According to r2SCAN meta-GGA, AgO3Sb (space group Fd-3m, #227) has a cohesive energy E_coh of 3.94 eV per atom. At the MS2 level, braunite (Mn7O12Si) shows a net magnetization of 0.1 μB/atom. At the PBE+D3 level, AgRb2S4V (space group Fddd, #70) shows a heat of formation of -1.0 eV per atom. According to r2SCAN0, Sb2SnZn (space group I-42d, #122) has a cell volume per atom of 31 A^3/atom. According to vdW-DF3-opt2, Reuss's bound, as under hydrostatic pressure, BrCuSe3 (space group Pmna, #53) has a bulk modulus B0 of 18 GPa. At the rev-vdW-DF2 level, alpha-BeH2 (space group Ibam) shows a shear modulus of a randomly oriented polycrystal of 26.2 GPa, an effective isotropic Young modulus Y of 58.7 GPa, a Poisson's ratio (polycrystalline average) of 0.119, a single-crystal elastic constant C11 of 48.9 GPa, a single-crystal elastic constant C12 of 1.2 GPa and a single-crystal elastic constant C13 of 2.0 GPa. According to revPBE, Nd2O7Zr2 (space group Fd-3m, #227) (remark: without LO-TO splitting) has a highest-frequency Γ mode without LO–TO splitting of 714 cm⁻¹. At the optB88-vdW level, BaIrO3 (space group Pm-3m, #221) shows a cell volume per atom of 13 A^3/atom. In experiments on it, the volume is 13.79 Å³/atom (diffraction). According to PBE0, B6Pr (space group Pm-3m, #221) (remark: 4f levels left out) has a calculated electronic band gap of 0.0 eV. According to GGA-PBEsol, rock-salt TiC (space group Fm-3m) has a shear modulus of a randomly oriented polycrystal of 190 GPa, an effective isotropic Young modulus Y of 461 GPa, a Poisson's ratio (polycrystalline average) of 0.214, a single-crystal elastic constant C11 of 559 GPa, a single-crystal elastic constant C12 of 123 GPa and a single-crystal elastic constant C13 of 123 GPa. Experimentally, it has a shear modulus of 187 GPa (single-crystal shear modulus on the glide plane), a Young's modulus of 450 GPa (fibre), a Poisson's ratio of 0.19 (bulk value), a C11 of 513 GPa (halite, single crystal) and a C12 of 113 GPa (cubic, single crystal, 298 K). At the optB88-vdW level, K (space group Im-3m, #229) shows a bulk modulus B0 of 4 GPa. As measured, it has a bulk modulus of 3.2 GPa (300 K). At the GGA-PBE level, B1 NY shows a heat of formation of -1.7 eV per atom. In the lab, NY (Fm-3m) shows a formation enthalpy of -71.5 kcal/mol, or -1.55 eV/atom (fcc, 298 K). At the PBE0 level, cubic F2Sr shows a static dielectric constant ε0 of 7. Experimentally, it has a static permittivity of 6.5 (300 K, at 500 Hz-100 GHz). According to r2SCAN meta-GGA, cubic CZr has an a-axis lattice constant of 4.711 angstrom. As measured, CZr (Fm-3m) has a = 4.694 Å. At the HSE06 hybrid DFT level, LiFePO4 (space group Pnma) (on the r2SCAN+D4 structure) (remark: on the structure from r²SCAN+D4, of the electrons alone, at long wavelengths) shows a real part of the refractive index of 1.71 and a linear birefringence of 0.0122. In the lab, it shows a refractive index of 1.695 (triphylite, at 589 nm, middle principal value) and a size of the birefringence of 0.007 (triphylite, at 589 nm). According to vdW-DF2, C14 Cr2Ti has a heat of formation of -0.1 eV per atom. At the RPBE level, NbSe3 (space group P2_1/m, #11) (remark: it relaxed far from the starting structure) shows a heat of formation of -0.6 eV per atom. At the HSE06+D3 level, cubic BaZrO3 (space group Pm-3m) (remark: the highest of several) shows a LO(Γ) frequency of 724 cm⁻¹. According to revTPSS, anglesite (O4PbS) (space group Pnma, #62) has an a-axis lattice constant of 8.500 angstrom, a b-axis lattice constant of 5.400 angstrom and a c of 6.995 angstrom. Experimentally, it has a = 8.48 Å (synchrotron powder XRD, on the paper's own axes). At the BLYP level, orthorhombic FeO3Y (space group Pnma, #62) (remark: without LO-TO splitting) shows a highest-frequency Γ mode without LO–TO splitting of 520 cm⁻¹. At the HSEsol level, PtS (space group P42/mmc) shows an a-axis lattice constant of 3.472 angstrom and a c of 6.033 angstrom. In experiments on it, a = 3.465, c = 6.104 Å (cooperite). According to OFR2, Cu2S4SnTl2 (space group Ibam, #72) has a heat of formation of -0.4 eV per atom. According to DFT-LDA, Cl4OW (space group I4, #79) (remark: the highest polar mode's) has a TO phonon frequency at Γ of 757 cm⁻¹. At the PBE+D3 level, chiolite Al3F14Na5 shows a calculated smallest direct band-gap energy Eg,dir of 6.75 eV.